DFT results

Task: estimate the r²SCAN result for germanium at the arsenic position (site 1 of 5) in Ga₃Al₄P₂As₅ (space group R3m) (1 of 15 replaced).
Answer: theoretical width of the largest electronic gap close to EF 1.029 eV and theoretical energy of the lowest unoccupied state relative to the highest occupied state 0.000 eV

Q: What does TM give for La₅Zn₂Sn (space group I4/mcm)?
A: The electronic density of states near the Fermi level (within about 0.4 eV) is 1.227 states/eV per atom.

Q: What does HSE give for the (1 1 0) face of K₃BAs₂ (space group C2/c) (thickness t = 6.3 Å)?
A: The surface formation energy is 0.2 J/m².

Task: estimate the DFT-LDA result for a neutral P-on-Bi antisite in La2Sc2Bi2P (space group I4/mmm) (35-atom cell, from the pure elements) (remark: doubtful: it includes the strain energy of another functional's geometry).
Answer: defect formation enthalpy ΔHf 0.5 eV

Q: What does GW (G₀W₀@r²SCAN) give for the (0 0 1) face of BiAlO₃ (space group Pcca) (thickness t = 4.9 Å)?
A: The theoretical lowest direct bandgap is 4.677 eV.

Q: What does HSE give for cadmium at the gallium position (3-fold site) in Ba₂Sr₃InGa₅ (space group P-6m2) (1 of 20 replaced)?
A: The electronic density of states near the Fermi level (within about 0.4 eV) is 0.477 states/eV per atom.

Q: What does AM05 give for a neutral oxygen self-interstitial in SrPb₃Ti₄O₁₂ (space group Amm2) (supercell size: 40 atoms, reference: pure elements) (remark: doubtful: it includes the strain energy of another functional's geometry)?
A: The defect formation enthalpy ΔHf is 1.3 eV.

Q: What does GGA-PBEsol give for the (110) surface of Rh4Cu (space group I4/m) (8.4 Å film)?
A: The electronic density of states near the Fermi level (within about 0.2 eV) is 1.573 states/eV per atom.

Q: What does HSE12s give for Zr₃CrO (space group Cmcm)?
A: The theoretical energy gap is 0.0 eV.

Task: estimate the r²SCAN result for indium at the silver position in silver aluminium telluride (space group I-42d) (1 of 8 replaced).
Answer: unit cell dimension a 6.489 Å, unit-cell parameter c 12.01 Å, average distance from the impurity site to the 4 nearest atoms 3.124 Å and per-atom volume change ΔV/V0 2.869 %

Q: What does r²SCAN give for Sn4Ge10SiC (space group P1)?
A: The enthalpy of mixing ΔH_mix from the Cm end members Sn₂Ge₅Si and Sn₂Ge₅C is 10.14 meV per atom.

Task: estimate the GGA-PBEsol result for TaNb2MoCo8 (space group P-4m2).
Answer: electronic density of states near the Fermi level (within about 0.4 eV) 1.547 states/eV per atom

Q: What does r²SCAN+rVV10 give for a 2D sheet of Tl₂HfSe₃ (space group P2₁/m) (1 ML)?
A: The ionization energy is 4.2 eV.

Task: estimate the GGA-PBEsol result for MnCr₂Co₆Ge₃ (space group C2/m).
Answer: theoretical energy gap 0.0 eV

Q: What does r²SCAN give for the (1 1 1) face of uranium trisilicide (space group Pm-3m) (thickness t = 11.5 Å)?
A: The surface formation energy is 1.5 J/m².

Q: What does GGA-PBEsol give for a slab model of the (11-20) surface of Rh₂CoAl (roughly 8 angstroms thick)?
A: The unit cell dimension a is 4.646 Å, the lattice constant b is 8.176 Å, the average nearest-neighbor distance is 2.428 Å and the out-of-plane distance between the outermost atoms is 7.064 Å.

Task: estimate the rev-vdW-DF2 result for Mg₃ZrCu₄ (space group R-3m).
Answer: electronic density of states near the Fermi level (within about 0.4 eV) 0.433 states/eV per atom

Task: estimate the GGA-PBEsol result for arsenic at the phosphorus position in aluminum orthophosphate (space group Cmcm) (1 of 8 replaced).
Answer: theoretical width of the largest electronic gap close to EF 4.514 eV and theoretical energy of the lowest unoccupied state relative to the highest occupied state 4.514 eV
Measurements on undoped AlPO4 (phase not stated) find an optical gap of 8.1 eV.

Task: estimate the r²SCAN result for the (0 1 0) face of ordered Si₀.₅Ge₀.₅ (space group Cm) (hydrogen-terminated film, 3.9 Å thick).
Answer: electron affinity 2.8 eV

Q: What does GGA-PBEsol give for the (1 0 0) face of YMnGe (space group P4/nmm) (thickness t = 11.8 Å)?
A: The surface formation energy is 1.7 J/m².

Task: estimate the r²SCAN result for gamma-ZrH (space group P42/mmc).
Answer: unit cell dimension a 3.253 Å and unit-cell parameter c 4.960 Å
In experiments on it, a = 3.243, c = 4.948 Å (diffraction).

Q: What does PET-OMat-S (machine-learned potential) give for a neutral hafnium vacancy in hafnium indium carbide MAX phase (supercell size: 32 atoms, reference: pure elements)?
A: The defect formation enthalpy ΔHf is 4.6 eV.

Task: estimate the HSE result for a slab model of the (11-20) surface of Ti₂InN (roughly 9 angstroms thick, using the ordered phase's crystallographic axes).
Answer: theoretical energy gap 0.0 eV

Q: What does r²SCAN+SOC give for the (0001) surface of Rh2Pd (space group P-3m1) (19.8 Å film)?
A: The electronic density of states near the Fermi level (within about 0.2 eV) is 1.726 states/eV per atom.

Task: estimate the HSE result for TiS2 (space group I41/amd).
Answer: theoretical width of the largest electronic gap close to EF 0.248 eV and theoretical energy of the lowest unoccupied state relative to the highest occupied state 0.248 eV
Measurements on TiS2 (1T, P-3m1) find a band gap of 0.17 eV.

Task: estimate the HSE result for V2IrCoGe2 (space group Pm).
Answer: theoretical width of the largest electronic gap close to EF 1.362 eV and theoretical energy of the lowest unoccupied state relative to the highest occupied state 1.362 eV

Q: What does GGA-PBEsol give for Ga substituting for Zn in Ba3Mg2Zn (space group P4/mmm) (1 in 4)?
A: The electronic density of states near the Fermi level (within about 0.4 eV) is 0.883 states/eV per atom.

Q: What does MACE-MPA-0 (machine-learned potential) give for the (0 1 0) face of Ni₅Si (space group Pmmn) (thickness t = 10.9 Å)?
A: The surface formation energy is 2.6 J/m².

Task: estimate the HSE result for neutral indium on the lanthanum site in La₂IrIn₈ (space group P4/mmm) (supercell of 33 atoms).
Answer: electronic density of states near the Fermi level (within about 0.4 eV) 0.353 states/eV per atom

Task: estimate the PET-OMAD-S (machine-learned potential) result for a neutral copper vacancy (site 3 of 3) in PtCu₅Zn₆ (space group Immm) (supercell size: 36 atoms, reference: pure elements).
Answer: defect formation enthalpy ΔHf 0.7 eV

Task: estimate the GGA-PBEsol result for Zr₂Ni₂Sb (space group P4/mbm).
Answer: formation energy from the elements -0.6 eV atom⁻¹

Q: What does r²SCAN give for neutral nickel on the platinum site in Fe₃PtNi₄ (space group I4/mmm) (supercell size: 32 atoms, reference: pure elements)?
A: The defect formation enthalpy ΔHf is 0.5 eV.